{"compound": "barium calcium titanium oxide BaCaTi2O6", "space_group": "Amm2, orthorhombic", "method": "r2SCAN", "lowest optical phonon at the zone centre (negative if imaginary) [cm⁻¹]": 23.42, "mean electronic relative permittivity": 5.315, "long-wavelength refractive index (mean over directions)": 2.305}
{"compound": "cesium germanium chloride (CsGeCl3)", "space_group": "R3m, rhombohedral", "method": "PBEsol", "volume [Å³ per atom]": 29.5}
{"compound": "BST50 (BaSrTi2O6)", "space_group": "P4mm, tetragonal", "system": "+1.5% biaxial strain parallel to (001)", "method": "AM05", "mean electron effective mass [electron masses]": 0.58}
{"compound": "hafnium niobium nitride HfNbN2", "space_group": "P-6m2, hexagonal", "system": "uniaxial [11-20] strain of +2%", "method": "SevenNet-0 (machine-learned potential)", "volume [Å³ per atom]": 11.3}
{"compound": "ZrTiS4", "space_group": "P-3m1", "method": "PBE+D3(BJ)", "lattice constant a [Å]": 3.508, "lattice constant c [Å]": 11.22, "density [g/cm³]": 3.712, "mean distance to the nearest neighbour [Å]": 2.488}
{"compound": "CaFeO6SrTa", "space_group": "F-43m, cubic", "method": "PBEsol", "density of states within about 0.2 eV of the Fermi level [states/eV per atom]": 0.275, "spin polarisation near the Fermi level [%]": 5.40, "largest spin moment on one atom [μB]": 3.721}
{"compound": "zirconium titanate (ZrTiO4)", "space_group": "C2/m, monoclinic", "system": "uniaxial strain ∥ [010]: +2.4%, transverse dimensions constant", "observed": "unstrained ZrTiO4 (alloy, Pbcn): band gap 3.65 eV (diffuse reflectance at room temperature)", "method": "PBEsol", "calculated band gap [eV]": 3.25}
{"compound": "RuCo2Ni", "space_group": "P4/mmm", "method": "PBEsol", "net magnetic moment [μB per atom]": 0.86}
{"compound": "Bi2IS4Sc", "space_group": "P4/mmm, tetragonal", "method": "r2SCAN", "formation energy [eV per atom]": -0.76}
{"compound": "CN4Si2", "space_group": "Aea2, orthorhombic", "system": "-2.4% biaxial strain parallel to (001)", "method": "GFN1-xTB (tight binding)", "energy relative to the unstrained cell [meV/atom]": 16.35, "mean in-plane stress, positive in tension [GPa]": -7.498}
{"compound": "Co4GeMn2Sb", "space_group": "R-3m, rhombohedral", "method": "LDA", "largest spin moment on one atom [μB]": 3.049}
{"compound": "Al8P5As3", "space_group": "Pm", "method": "PBE", "density [g/cm³]": 2.833, "mean distance to the nearest neighbour [Å]": 2.400, "lattice constant a [Å]": 6.832, "lattice constant b [Å]": 3.945, "lattice constant c [Å]": 12.95, "β of the conventional cell [°]": 90.00}
{"compound": "calcium gallium nitride CaGaN", "space_group": "P4/nmm, tetragonal", "system": "(001) biaxial strain, ε∥ = +1.6%, ε⊥ = 0", "method": "PBEsol", "mean distance to the nearest neighbour [Å]": 2.025, "shortest distance from N to its first shell of neighbours [Å]": 1.846, "longest distance from N to its first shell of neighbours [Å]": 1.846}
{"compound": "anatase-type tin dioxide", "space_group": "I41/amd, tetragonal", "observed": "SnO2 (rutile (cassiterite), P42/mnm): highest zone-centre phonon 773 cm⁻¹ (Raman)", "method": "PBEsol", "remark": "without LO-TO splitting", "highest zone-center phonon frequency [cm⁻¹]": 724}
{"compound": "Cd4SSe2Te", "space_group": "P3m1, trigonal", "system": "-1% biaxial strain parallel to (0001)", "method": "Stillinger-Weber (force field)", "volume [Å³ per atom]": 28.0}
{"compound": "cobalt palladium silicide CoPdSi2", "space_group": "P21, monoclinic", "system": "+1% biaxial strain parallel to (100)", "method": "PBE", "density of states within about 0.2 eV of the Fermi level [states/eV per atom]": 0.426, "energy relative to the unstrained cell [meV/atom]": 1.639, "mean in-plane stress, positive in tension [GPa]": 1.955}